Calculated properties

Ba2SeH2 (P-3m1) was studied in BEEF-vdW, where its bulk modulus K equals 29 GPa.
2H-tungsten(IV) selenide (P63/mmc, No. 194) (+3% biaxial strain in the (0001) plane) was studied in GFN1-xTB (tight binding), where its computed band-gap energy equals 1.19 eV. In the lab, unstrained WSe2 (P63/mmc) shows a band gap of 1.2 eV (indirect).
Cd5HgS5Se (P3m1, No. 156) was studied in PBEsol, where its single-crystal elastic constant C33 equals 92.08 GPa, its single-crystal elastic constant C44 equals 14.26 GPa, its Poisson's ratio (Hill) equals 0.372, its polycrystalline longitudinal sound velocity equals 3.855 km s⁻¹, its aggregate shear-wave velocity VS equals 1.741 km s⁻¹ and its Debye temperature from elastic wave velocities equals 198.9 K.
Cd3Hg3SeTe5 (Pmm2, No. 25) was studied in LDA (remark: doubtful: it includes the strain energy of another functional's geometry), where its formation energy per atom equals -0.25 eV per atom.
Within PBEsol, SrEuAu2P2 (Imm2) is found to have a formation energy per atom of -0.97 eV per atom.
ordered InP0.4As0.6 (C2, No. 5) was studied in SevenNet-0 (machine-learned potential) (remark: without LO-TO splitting), where its ω_max(Γ) equals 300 cm-1.
Ge4SSeTe2 (R3m) was studied in PBEsol (remark: without LO-TO splitting), where its ω_max(Γ) equals 224 cm-1.
Within r2SCAN, Rb2PdS2 (Immm) (+1% uniaxial strain along [100], other dimensions held) is found to have a strain-induced change in total energy of 0.847 meV atom⁻¹ and a uniaxial stress (tension positive) of 1.017 GPa.
Within PBEsol, Cd3GeN (Pm-3m) is found to have a bulk modulus K of 83 GPa.
Within r2SCAN, Li2CrOF5 (Cm, No. 8) (remark: without LO-TO splitting) is found to have an ω_max(Γ) of 1053 cm-1.
Ni2AuAg (Fm-3m, No. 225) was studied in HSE06 (remark: doubtful: the run may have ended in a false, metastable or unconverged electronic or spin state), where its lowest zone-center optical phonon frequency (negative if imaginary) equals 158.9 cm-1.
Within PBEsol, Ba3SiO (Imma, No. 74) (at 3 GPa) is found to have a lowest zone-center optical phonon frequency (negative if imaginary) of 14.52 cm-1.
ordered In0.25Ga0.75N (P-4m2, No. 115) (+2.25% uniaxial strain along [100]) was studied in r2SCAN, where its strain-induced change in total energy equals 4.656 meV atom⁻¹ and its uniaxial stress (tension positive) equals 5.298 GPa.
zinc-blende indium monophosphide (F-43m, No. 216) (-1% biaxial strain in the (110) plane) was studied in r²SCAN0, where its volume per atom equals 24.9 A^3/atom. In experiments on unstrained InP (F-43m), the volume is 25.27 Å³/atom (diffraction).
Within PBEsol+D3(BJ), ordered Hg0.5Zn0.5PbBi2 (I-4, No. 82) (remark: doubtful: it includes the strain energy of another functional's geometry) is found to have a formation energy per atom of 0.32 eV per atom.
cadmium indium telluride (I4/m, No. 87) was studied in GLLB-SC, where its computed band-gap energy equals 1.34 eV. Experiment gives CdIn2Te4 (I-4) a band gap of 1.27 eV (optical absorption).
Within HSE06, MgCd2AsClI2 (Pm) (remark: without LO-TO splitting) is found to have an ω_max(Γ) of 301 cm-1.
Within LDA, Ba2BiNbO6 (C2/m, No. 12) (remark: doubtful) is found to have a directionally averaged hole effective mass (harmonic mean) of 0.405 m_e.
Within HSE06, Ti5Mo (Cmmm, No. 65) is found to have a volume per atom of 16.9 A^3/atom.
Within BEEF-vdW, Zr3N (P6322, No. 182) is found to have a computed band-gap energy of 0.00 eV.
BeZnGe2Bi4 (I-4, No. 82) was studied in mBEEF, where its computed band-gap energy equals 0.00 eV.
Within LDA, In2CdF4 (I4/mmm, No. 139) (+1.2% biaxial strain in the (001) plane) is found to have a lowest zone-center optical phonon frequency (negative if imaginary) of 61.25 cm-1.
Within GW (G₀W₀@PBEsol), B3As2Sb (I-4m2, No. 119) (+1% biaxial strain in the (001) plane) is found to have a computed direct gap Eg,dir of 1.352 eV.
HfNbN2 (P-3m1, No. 164) was studied in SevenNet-0 (machine-learned potential), where its bulk modulus K equals 298 GPa.